Calculated properties

## SrZnB2O5 (C2, #5)
DFT-PBEsol results
remark: doubtful
direction-averaged hole mass mh (harmonic mean): 2.550 m_0

## SiP (R-3m, #166), +2% equibiaxial strain in (0001), other strain components zero
TM results
calculated electronic band gap: 0.39 eV
measured: unstrained SiP (Cmc21): band gap 1.71 eV

## Cd3ZnSe3Te (Pm)
DFT-PBEsol results
remark: doubtful
static relative permittivity: 11.1

## HfMoGe4 (C2/m, #12)
r2SCAN-L results
remark: doubtful: it includes the strain energy of another functional's geometry
E_form: -0.13 eV atom⁻¹

## VCrPt4 (Pmmm, #47), ε = +3% along [010], all other strain components zero
DFT (r2SCAN) results
remark: doubtful
calculated electronic band gap: 0.00 eV

## Ag2HgSnS3Se (Cm, #8), -2% strain applied along the [010] axis
DFT-PBEsol results
E(ε) − E(0): 1.283 meV atom⁻¹
uniaxial tensile stress (negative in compression): -0.827 GPa

## YAsO3 (R3m)
TASK results
remark: doubtful
direction-averaged hole mass mh (harmonic mean): 3.530 m_0

## IrRh2Ga3 (P4/mmm, #123)
hybrid DFT (HSE06) results
volume per atom: 13.6 Å3/atom